Computed values

DFT-PBEsol run on Ga₂CdS₄ (space group Fd3̄m) finished: mh* (harmonic average over directions) = 0.664 m₀ [experiment: Ga2CdS4 (I-4): hole mass 0.59 m_e (single crystal, 10 K, analysis of measured exciton spectra)]
DFT-r2SCAN run on Zr₂CaSr₂O₇ (space group I4mm), lattice fixed to that of Sr₂CaTi₂O₇ finished: mh* (harmonic average over directions) = 1.335 m₀
DFT-PBE run on Ti₂LuNaO₆ (space group Amm2) finished: mh* (harmonic average over directions) = 1.580 m₀
DFT-r2SCAN run on Y₂O₂Te (space group I4/mmm) finished: mh* (harmonic average over directions) = 0.437 m₀